According to DFT-PBE, ordered Sc0.6Al0.4N in R-3m has a unit-cell edge length a of 3.086 Å, a c-axis lattice parameter of 37.49 Å, a theoretical density of 4.170 g cm⁻³, a mean NN distance of 2.156 Å, a minimum distance from Al to its nearest neighbors of 2.112 Å and a maximum distance from Al to its first-shell neighbors of 2.113 Å.
According to DFT-PBEsol, Ru4HgPb in P-6m2 (remark: doubtful) has a magnetic moment of 0.36 μB per atom.
At the DFT-PBEsol level, Na3BN2 in P21/c (-0.8% biaxial strain in the (100) plane) shows a calculated energy band gap of 1.72 eV.
According to revPBE, Ni3AuCu2Sn2 in Pm (+2.4% biaxial strain in the (001) plane, other dimensions held) has a D(E) averaged from about 0.2 eV below to about 0.2 eV above EF of 0.612 states/eV per atom, a strain energy Es of 14.68 meV per atom and an average of the two in-plane principal stresses (tension taken as positive) of 5.938 GPa.
At the DFT-PBEsol level, HfWO5 in Pm (at 5 GPa) shows a calculated direct gap Eg,dir of 1.729 eV.
At the PBEsol+SOC level, lithia in Pn-3m shows a V/N of 11.8 Å^3/atom. In experiments on Li2O (Fm-3m), the volume is 8.23 Å³/atom (diffraction).
At the HSE03 level, GeSiN2O in Cm (-1.5% biaxial strain in the (001) plane) shows a calculated direct gap Eg,dir of 5.313 eV.
According to WC, ZrCo6Ge6 in P6/mmm has a V/N of 13.0 Å^3/atom. Experiment gives it a volume of 13.32 Å³/atom (diffraction).
At the rev-vdW-DF2 level, ordered CdTe0.5Se0.5 in P4mm shows a D(E) averaged from about 0.4 eV below to about 0.4 eV above EF of 0.198 states/eV per atom.
At the DFT-PBE level, RhPtCu6 in P-6m2 shows a V/N of 12.7 Å^3/atom.
At the DFT-PBEsol level, Ag3AuCu2Sn2 in Amm2 shows a formation enthalpy of -0.01 eV atom⁻¹.
According to DFT-PBEsol, Pb2FeNbO6 in P4/mmm (+0.75% biaxial strain in the (100) plane) has a c-axis lattice parameter of 7.966 Å, a theoretical density of 8.764 g cm⁻³, a mean NN distance of 2.106 Å, a minimum distance from O to its nearest neighbors of 1.968 Å, a maximum distance from O to its first-shell neighbors of 2.007 Å and a perpendicular strain ε⊥ along the (100) normal of -0.452 %. When unstrained PbNb0.5Fe0.5O3 (alloy, rhombohedral perovskite, R3m) is measured, the density is 8.47 g/cm³ (ceramic, 298 K, X-ray density, X-ray diffraction).
At the DFT-PBEsol level, FePtPd2Ni4 in Pmm2 (+1% biaxial strain in the (010) plane) shows a D(E) averaged from about 0.2 eV below to about 0.2 eV above EF of 1.133 states/eV per atom, a spin polarisation near the Fermi level of -53.40 %, a maximum spin magnetic moment on a single atom of 2.921 μ_B, a strain energy Es of 1.960 meV per atom and an average of the two in-plane principal stresses (tension taken as positive) of 2.465 GPa.
According to DFT-r2SCAN, SnPbGe2 in Pmm2 (-2.4% biaxial strain in the (100) plane) (remark: without LO-TO splitting) has a maximum zone-center phonon frequency (no LO-TO splitting) of 229 cm-1.
According to DFT-PBEsol, TaNbO5 in P21/m (+1.5% shear strain between [001] and [010]) (remark: doubtful) has a harmonic mean of the directional hole effective masses of 2.443 m_0.
According to DFT (LDA), Cs4PtPdC4 in P-3m1 has a calculated energy band gap of 1.38 eV.